Simulation summary

CuPt-ordered InGaP2 (R3m), +2% biaxial strain in the (10-10) plane
functional: DFT-r2SCAN
c lattice constant: 20.15 Å
density: 4.340 g cm⁻³
average nearest-neighbor distance: 2.428 Å
minimum first-shell coordination distance d_min of In: 2.516 Å
longest In bond length in the first coordination shell: 2.592 Å
lattice strain perpendicular to the (10-10) planes: -1.269 %

Ga2S2Te (I41md), ε_[100] = -3%, uniaxial
functional: DFT-r2SCAN
c lattice constant: 10.30 Å
density: 4.301 g cm⁻³
average nearest-neighbor distance: 2.346 Å
minimum first-shell coordination distance d_min of Te: 2.543 Å
longest Te bond length in the first coordination shell: 2.563 Å
⟨ε⊥⟩: 0.568 %

Ba3SrTa2O9 (P-3m1), -1.2% biaxial strain parallel to (10-10)
functional: DFT-HSE06
c lattice constant: 7.534 Å
density: 7.267 g cm⁻³
average nearest-neighbor distance: 2.168 Å
minimum first-shell coordination distance d_min of Sr: 2.365 Å
longest Sr bond length in the first coordination shell: 2.381 Å
lattice strain perpendicular to the (10-10) planes: 0.899 %
observed: unstrained Ba3SrTa2O9 (P-3m1): a = 5.95, c = 7.47 Å (powder)

RbAgPtF6 (P312)
functional: DFT-r2SCAN
remark: doubtful: two programs disagree under PBEsol
c lattice constant: 5.544 Å

Sc4SiSe3 (I4/mmm), -1% uniaxial strain along [100]
functional: DFT-r2SCAN
c lattice constant: 11.03 Å
density: 4.550 g cm⁻³
average nearest-neighbor distance: 2.666 Å
minimum first-shell coordination distance d_min of Si: 2.613 Å
longest Si bond length in the first coordination shell: 2.728 Å
⟨ε⊥⟩: 0.146 %

NaCuHgSnSe4 (I-4), -2.4% biaxial strain in the (110) plane
functional: DFT-r2SCAN
c lattice constant: 12.42 Å
density: 5.604 g cm⁻³
average nearest-neighbor distance: 2.504 Å
minimum first-shell coordination distance d_min of Hg: 2.668 Å
longest Hg bond length in the first coordination shell: 2.671 Å
lattice strain perpendicular to the (110) planes: 2.389 %

LaFBr2 (P63/mmc), +0.75% uniaxial strain along [11-20]
functional: HSE06+D3
remark: doubtful: the cell may not be fully relaxed
c lattice constant: 14.28 Å
density: 4.801 g cm⁻³
⟨ε⊥⟩: -0.299 %

Na2MoBr6 (R-3), ε_[11-20] = -3%, uniaxial
functional: r²SCAN+rVV10
c lattice constant: 17.98 Å
density: 4.090 g cm⁻³
average nearest-neighbor distance: 2.621 Å
minimum first-shell coordination distance d_min of Br: 2.545 Å
longest Br bond length in the first coordination shell: 2.957 Å
⟨ε⊥⟩: 0.970 %

InFeF6 (P-1)
functional: DFT-HSE06
c lattice constant: 5.599 Å
density: 3.948 g cm⁻³
average nearest-neighbor distance: 1.950 Å

InHI (Immm)
functional: DFT-PBEsol
remark: doubtful
c lattice constant: 15.13 Å

Al2PSb (R3m), -4.5% biaxial strain parallel to (10-10)
functional: DFT-r2SCAN
c lattice constant: 19.36 Å
density: 3.685 g cm⁻³
average nearest-neighbor distance: 2.396 Å
minimum first-shell coordination distance d_min of P: 2.313 Å
longest P bond length in the first coordination shell: 2.476 Å
lattice strain perpendicular to the (10-10) planes: 3.167 %

AlGa2PAs2 (I-4m2), +2% uniaxial strain along [100]
functional: DFT-r2SCAN
c lattice constant: 16.65 Å
density: 4.333 g cm⁻³
average nearest-neighbor distance: 2.419 Å
minimum first-shell coordination distance d_min of P: 2.387 Å
longest P bond length in the first coordination shell: 2.406 Å
⟨ε⊥⟩: -0.454 %

InCu3O2 (R-3m), external pressure of 10 GPa
functional: DFT-PBEsol
remark: doubtful
c lattice constant: 9.624 Å
minimum first-shell coordination distance d_min of O: 1.821 Å
longest O bond length in the first coordination shell: 1.821 Å

GeH (R-3m)
functional: r²SCAN+D3(BJ)
remark: doubtful
c lattice constant: 14.03 Å

CsNaOsO4 (I-4), -1% biaxial strain parallel to (100)
functional: DFT-r2SCAN
c lattice constant: 7.963 Å
density: 4.216 g cm⁻³
average nearest-neighbor distance: 2.050 Å
minimum first-shell coordination distance d_min of Na: 2.310 Å
longest Na bond length in the first coordination shell: 2.325 Å
lattice strain perpendicular to the (100) planes: 0.756 %

As2GaN3 (P3m1)
functional: DFT-r2SCAN
remark: doubtful: two programs disagree under PBEsol
c lattice constant: 12.09 Å